DFT results

[WC] La4Pb3 in I-43d: volume per atom = 33.6 A^3/atom [experiment: volume 33.81 Å³/atom (diffraction)]
[r²SCAN] Al in Fm-3m: volume per atom = 15.8 A^3/atom [experiment: volume 16.60 Å³/atom (diffraction)]
[GGA-PBEsol] HgBa2CuO4 in P4/mmm: volume per atom = 18.0 A^3/atom
[PET-OMAD-S (machine-learned potential)] K3AuGe4 in Pmmn: volume per atom = 29.6 A^3/atom [experiment: volume 30.13 Å³/atom (diffraction)]
[LDA] InSb-I: volume per atom = 33.7 A^3/atom [experiment: volume 33.85 Å³/atom (diffraction)]
[optB88-vdW] W2SSe3 in C2/m: volume per atom = 20.8 A^3/atom
[AM05] AgAsO2 in C2: volume per atom = 16.7 A^3/atom
[GGA-PBE] Ba3Al3SiGe2 in R32: volume per atom = 28.5 A^3/atom
[GGA-PBEsol] Ta3Nb2WC6 in P-62m: volume per atom = 11.1 A^3/atom
[MACE-MPA-0+D3(BJ) (machine-learned potential)] MoSeTe in R3m: volume per atom = 22.1 A^3/atom
[LDA] Al2Cu in C2/m: volume per atom = 13.8 A^3/atom [experiment: Al2Cu (I4/mcm): volume 14.96 Å³/atom (diffraction)]
[GGA-PBEsol] TaNb2C3 in Immm: volume per atom = 11.0 A^3/atom
[GGA-PBE] CoNiGeSi3 in R3m: volume per atom = 13.6 A^3/atom
[rev-vdW-DF2] B2 W0.5Mo0.5: volume per atom = 15.7 A^3/atom
[GGA-PBEsol] HfSiC2 in P3m1: volume per atom = 13.0 A^3/atom
[PET-OMat-S (machine-learned potential)] YbTlSSe in R3m (remark: doubtful: it relaxed to a cell whose proportions differ from the given one's by over 8%): volume per atom = 27.2 A^3/atom